Simulation summary

With r2SCAN meta-GGA, we obtain for GaTaO4 (gallium tantalate) (#1) a calculated minimum direct band gap of 3.432 eV.
Calculations on ordered RbNaAuSb0.5P0.5 (#6) with r2SCAN meta-GGA yield a calculated minimum direct band gap of 1.014 eV.
With DSH, we obtain for TlNbO4 (P2/c) (on the lattice of InNbO4) a calculated minimum direct band gap of 4.618 eV.
With HSE06 hybrid DFT, we obtain for moganite (silica) (#15) (+1.6% equibiaxial strain in (010)) a calculated minimum direct band gap of 7.853 eV. In experiments on unstrained SiO2 (P42/mnm), the optical gap is 8.75 eV (single crystal, 290 K, optical absorption threshold).